Calculated properties

Formula & Method & Formation energy [eV per atom] & experiment \\
\hline
cobaltkieserite (CoSO$_4$·H$_2$O) & PBE & -1.11 & formation enthalpy = -1199 kJ/mol for CoH2SO5 (298.15 K, compiled experimental value) \\